Calculated properties

| Crystal | Symmetry | System | lab value | Theory | Remark | Result |
|---|---|---|---|---|---|---|
| D019 Fe3Sn | P63/mmc | sheared by +5.4% between the [11-20] and [0001] axes | unstrained Fe3Sn (P63/mmc): ordered moment = 2.2 μB (for Fe, saturation magnetisation) | PBEsol+SOC | - | density of states within about 0.2 eV of the Fermi level 0.666 states/eV per atom; largest spin moment on one atom 2.370 μB; largest orbital moment on one atom, in size 0.073 μB |
| Ti6CuTe2 | P-62m | - | - | HISS | doubtful: the average over energy may be far from the value at the Fermi level itself, and can even change the other way | density of states within about 0.2 eV of the Fermi level 0.303 states/eV per atom |